DFT results

Formula, Symmetry, Case, Functional, Remark, Result, experiment
Sn2Sc2Se5, "Cm, #8", -, PET-OMat-S (machine-learned potential), -, VRH shear modulus G 21.84 GPa; isotropic Young's modulus in the Voigt–Reuss–Hill (VRH) scheme 55.57 GPa; ν (Hill average) 0.272; longitudinal sound speed in the polycrystalline material 3.741 km/s; aggregate shear-wave velocity VS 2.094 km/s; θD from the mean sound velocity 232.0 K, -
Ga2AlP3, I-4m2, on the lattice of Ga2AlAs3, PET-MAD-S 1.6+D3(BJ) (machine-learned potential), -, elastic tensor component C44 54.44 GPa, -
SrIn2As2, "P6_3/mmc, #194", uniaxially strained by -1.2% along [11-20], MACE-MPA-0 (machine-learned potential), -, E_strain 0.863 meV/atom; applied uniaxial stress (σ > 0 for tension) -0.788 GPa, -
WSiC2, "P6_3mc, #186", -, r2SCAN, -, density of states within about 0.4 eV of the Fermi energy 0.409 states/eV per atom, -
HfTi3O8, Immm, -, r2SCAN, -, cell volume per atom 10.9 Å³/atom, -
In2Sc5N7, I-4m2, -, PW91, -, enthalpy of formation -1.38 eV per atom, -
HfZr3O8, "P4/mmm, #123", -, PBEsol, -, a-axis lattice constant 3.574 Å; c 10.11 Å; D_calc 7.457 g/cm^3; mean NN distance 2.187 Å; minimum distance from O to its nearest neighbors 2.180 Å; longest O–X distance (X = first-shell neighbor) 2.193 Å, -
HfZrO4, "P-4m2, #115", "(001) biaxial strain, ε = -1%", HSE06@PBE, -, calculated band-gap energy 6.36 eV, -
Al3P2As, "Imm2, #44", "ε_biax = +2.4% in the (001) plane, all other strains zero", LDA, -, lowest q = 0 optical phonon frequency ν_opt (minus sign if imaginary) 114.0 cm⁻¹; average high-frequency dielectric constant 8.862, -
Sr3AlAs3, "Cmce, #64", uniaxially strained by -4.5% along [100], r2SCAN, -, effective mass of electrons 0.48 m_e, -
zinc-blende AgI, -, "(001) biaxial strain, ε = +1.5%", GW (G0W0 from PBE), -, calculated band-gap energy 2.30 eV, "unstrained AgI (zincblende, F-43m): band gap 2.8 eV"
Cs2CdSnBr2Cl4, I4/mmm, -, PET-MAD-S 1.6 (machine-learned potential), without LO-TO splitting, ω_max(Γ) 242 cm⁻¹, -
Ta5Nb, "P2/m, #10", "ε_biax = +1.5% in the (001) plane, all other strains zero", r2SCAN+rVV10, -, density of states within about 0.2 eV of the Fermi energy 1.278 states/eV per atom, -
BaSnF6, R-3, -0.75% biaxial strain in the (0001) plane, HSE06@PBE, -, calculated band-gap energy 7.74 eV, -
SiGe, "P-6m2, #187", uniaxially strained by +2% along [11-20], GFN1-xTB (tight binding), without LO-TO splitting, ω_max(Γ) 377 cm⁻¹, "Si0.5Ge0.5 (diamond-type random alloy, Fd-3m): highest zone-centre phonon 490 cm⁻¹ (film, 300 K, Raman scattering)"
InAl3C3, "P-6m2, #187", uniaxially strained by +1% along [0001], PW91, -, calculated band-gap energy 0.00 eV, -
LaYO3, "P3m1, #156", "(10-10) biaxial strain, ε = -1%", PBEsol, without LO-TO splitting, ω_max(Γ) 497 cm⁻¹, -
MgY2Te4, P-6m2, "+2% biaxial strain in the (0001) plane, other dimensions held", HSE06@PBE, -, calculated band-gap energy 1.97 eV, -
Al3B5Si, Amm2, -, PBE, -, density of states within about 0.2 eV of the Fermi energy 0.183 states/eV per atom, -
NbTaTe4, "R3m, #160", external pressure of 1.5 GPa, vdW-DF-C09, -, density of states within about 0.2 eV of the Fermi energy 0.848 states/eV per atom, -
InVCSn, "P3m1, #156", -, PBEsol, -, cell volume per atom 19.4 Å³/atom, -
BiSbS3, -, "sheet, +6% biaxial strain in its plane", SCAN, -, ionization potential (IP) 6.50 eV, -
MoCo9, P-6m2, -1.6% biaxial strain in the (0001) plane, EAM (force field), -, cell volume per atom 11.5 Å³/atom, -
Ga3AlP4, "P3m1, #156", -, GLLB-SC, -, hole effective mass mh* harmonically averaged over directions 0.348 m_e, -